Simulation summary

DFT (r2SCAN) run on rhombohedral Ni2Bi3 (space group #167) finished: bulk modulus = 83 GPa
hybrid DFT (HSE06) run on monoclinic Sr2Hf3O8 (space group #12) finished: calculated band gap = 5.95 eV
r2SCAN+U+rVV10 run on triclinic Gd2W4O15 (space group #2) (remark: without LO-TO splitting) finished: highest zone-center phonon = 985 cm-1
r2SCAN, intrinsic part, bands filled at 300 K run on orthorhombic Hf3GaN (space group #63) finished: spin Hall conductivity in r2SCAN with the spin along its own flow = 106 ħ/e S/cm, spin Hall conductivity in r2SCAN = -236 ħ/e S/cm
r2SCAN+rVV10 run on rhombohedral Ba3Sc4O9 (space group #166) finished: shear modulus = 70 GPa, Young's modulus = 179 GPa
DFT (r2SCAN) run on orthorhombic Sr3GaGe3 (space group #44) finished: shear modulus = 33 GPa, Young's modulus = 80 GPa
DFT (r2SCAN) run on tetragonal MgAs2 (space group #98) finished: calculated least direct gap = 1.18 eV
r2SCAN+rVV10 run on triclinic SbSeS5 (space group #1), (110) facet (remark: perhaps lowered by a distortion) finished: surface energy = 0.17 J/m2
DFT (r2SCAN) run on BiCd4O(BO3)3 (space group Cm) finished: magnetic moment = 0.00 μB/atom
HSE06 with spin-orbit coupling where it matters, averaged at 300 K, over all directions run on BaTi4O9 (space group Pmmn) finished: mean hole mass in HSE06 = 5.35 mₑ
DFT (r2SCAN) run on triclinic Co(C6H6O2N4S)2(NO3)2 (space group #2) (remark: the magnetic order is undecided) finished: largest atomic moment = 2.57 μB, magnetisation = 0.07 T, lead of parallel spins over the best other order = 0.0 meV per magnetic atom
r2SCAN+rVV10, from the optical spectrum run on rhombohedral CdSn2As2 (space group #166) finished: plasma energy of the free electrons = 5.02 eV
DFT (r2SCAN) run on monoclinic Sc3CuGe3 (space group #12) finished: density = 5.52 g/cm³, energy above competing phases = 32 meV/atom, cohesive energy = 4.73 eV/atom, states at Fermi level = 0.46 per eV per atom
hybrid DFT (HSE06) run on spinel CdAl2O4 (space group #227) finished: calculated least direct gap = 4.48 eV
DFT (r2SCAN) run on hexagonal YGaO3 (space group #185) finished: lattice thermal conductivity along a at 300 K by the Boltzmann equation in r2SCAN = 9.58 W/(m K), lattice thermal conductivity along b at 300 K by the Boltzmann equation in r2SCAN = 9.58 W/(m K), lattice thermal conductivity along c at 300 K by the Boltzmann equation in r2SCAN = 14.89 W/(m K), free path beyond which half of the heat is carried at 300 K by the Boltzmann equation in r2SCAN = 101.9 nm, mean lattice thermal conductivity with one isotope of each element at 300 K by the Boltzmann equation in r2SCAN = 11.37 W/(m K), share of the heat-carrying phonons' scattering that is by four-phonon collisions at 300 K by the Boltzmann equation in r2SCAN = 3.7 %
AMSET without the carriers' screening of phonons (r2SCAN's bands fitted to HSE06's, with spin-orbit coupling) run on tetragonal BiGa2S4 (space group #126) finished: share of polar phonons in the pure crystal's scattering of electrons at 600 K = 96 %, ratio of the best axis's peak power factor with electrons at 600 K by AMSET to the worst axis's at that doping = 1.3, peak power factor with electrons at 600 K by AMSET along the best axis = 1.5 μW/(cm K²), conductivity with 10¹⁹ electrons per cm³ at 600 K by AMSET = 1 S/cm, mobility with 10¹⁹ electrons per cm³ at 600 K by AMSET = 1 cm²/(V s)
DFT (r2SCAN) run on orthorhombic ScCo2Sn2 (space group #59) finished: share of the positive part of the expansion at 300 K that modes with a negative Grüneisen parameter cancel, by r2SCAN = 0.00 %, mean linear thermal expansion at 300 K in the full quasi-harmonic approximation by r2SCAN = 13.5 10⁻⁶/K, product of Young's modulus and the square of r2SCAN's mean linear expansion at 300 K = 23.0 J/(m³ K²)
DFT (r2SCAN) run on monoclinic Sc6CN2 (space group #12) finished: width of the hyperbolic range of photon energy = 0.00 eV, chroma C* = 16, lightness L* = 65, redness a* = 9, yellowness b* = 14, least plasma energy over polarisations = 1.45 eV
HSE06+D3 run on orthorhombic PbHfS3 (space group #62) finished: volume = 22.4 Å³/atom [experiment: volume = 23.40 Å³/atom (diffraction)]
Boltzmann equation in the hybrid HSE06, with Se's mass set to 32.1 run on rhombohedral ZnAl4As4Se (space group #160), temperature: 300, mass of: Se, mass: 32.1 finished: mean lattice thermal conductivity at 300 K by the Boltzmann equation in HSE06, with one element's mass changed = 30.04 W/(m K), lattice thermal conductivity in its best direction at 300 K by the Boltzmann equation in HSE06, with one element's mass changed = 33.34 W/(m K), lattice thermal conductivity in its worst direction at 300 K by the Boltzmann equation in HSE06, with one element's mass changed = 23.43 W/(m K), ratio of the best direction's lattice thermal conductivity to the worst's at 300 K by the Boltzmann equation in HSE06, with one element's mass changed = 1.42, mean lattice thermal conductivity with one isotope of each element at 300 K by the Boltzmann equation in HSE06, with one element's mass changed = 30.78 W/(m K), mean width of the phonons, as a share of their frequency, at 300 K by the Boltzmann equation in HSE06, with one element's mass changed = 0.60 %
DFT (r2SCAN) run on tetragonal Pt4Au5 (space group #139), (100) facet finished: surface energy = 1.40 J/m2
r2SCAN+rVV10 run on tetragonal ZrGeSb (space group #129) finished: bulk modulus = 109 GPa
anisotropic Eliashberg theory in r2SCAN run on cubic TiCu4Ag (space group #216) finished: superconducting temperature by anisotropic Eliashberg theory in r2SCAN = 5.1 K
AMSET without the carriers' screening of phonons (r2SCAN's bands fitted to HSE06's, with spin-orbit coupling) run on rhombohedral Ba3ZnO4 (space group #167) finished: share of polar phonons in the pure crystal's scattering of electrons at 900 K = 99 %, ratio of the best axis's peak power factor with electrons at 900 K by AMSET to the worst axis's at that doping = 1.1, peak power factor with electrons at 900 K by AMSET along the best axis = 3.5 μW/(cm K²), conductivity with 10¹⁹ electrons per cm³ at 900 K by AMSET = 3 S/cm, mobility with 10¹⁹ electrons per cm³ at 900 K by AMSET = 2 cm²/(V s)
hybrid DFT (HSE06) run on orthorhombic SrZn2O3 (space group #71) finished: least vertical distance from the electrons' band to the next, near its edge, in HSE06, up to 5 eV = 2.97 eV
DFT (PBEsol) run on anti-CdI2-type Ti2O (space group #164) finished: phonon-limited resistivity at 300 K along the best direction = 13.86 μΩ cm, ratio of the highest to the lowest resistivity by direction = 2.39, phonon-limited resistivity at 77 K by Ziman's formula = 1.47 μΩ cm, rise of the phonon-limited resistivity with temperature at 300 K = 0.432 % per K, Drude lifetime of the electrons at 300 K = 16.2 fs, plasma energy in PBEsol = 3.65 eV
hybrid DFT (HSE06) run on rhombohedral BaSr2(PO4)2 (space group #166) finished: lattice thermal conductivity in its best direction at 300 K by the Boltzmann equation in HSE06 = 1.25 W/(m K)
r2SCAN+U+rVV10 run on triclinic Fe7Ti5O18 (space group #1) finished: density = 4.87 g/cm³, energy above competing phases = 10 meV/atom
hybrid DFT (HSE06) run on α-TeO2 finished: lattice thermal conductivity along a at 300 K by the Boltzmann equation in HSE06 = 3.10 W/(m K), lattice thermal conductivity along b at 300 K by the Boltzmann equation in HSE06 = 3.10 W/(m K), lattice thermal conductivity along c at 300 K by the Boltzmann equation in HSE06 = 3.27 W/(m K), free path beyond which half of the heat is carried at 300 K by the Boltzmann equation in HSE06 = 19.5 nm, mean lattice thermal conductivity with one isotope of each element at 300 K by the Boltzmann equation in HSE06 = 3.17 W/(m K), share of the heat-carrying phonons' scattering that is by four-phonon collisions at 300 K by the Boltzmann equation in HSE06 = 7.8 % [experiment: thermal conductivity = 3 W/(m K) (paratellurite, in the basal plane), thermal conductivity = 3 W/(m K) (paratellurite, single crystal)]
DFT (r2SCAN) run on fcc Co finished: bulk modulus = 212 GPa [experiment: bulk modulus = 182 GPa (300 K)]
r2SCAN+U, with Ce³⁺ and U = 5 eV run on CeMn3Cr4O12 (space group Im-3), U: 5, valence: 3 finished: position of the highest filled 4f level by r2SCAN+U = -1.3 eV, position of the lowest empty 4f level by r2SCAN+U = 4.6 eV
hybrid DFT (HSE06) run on CaSn2O5 (space group Cmcm) finished: calculated band gap = 3.23 eV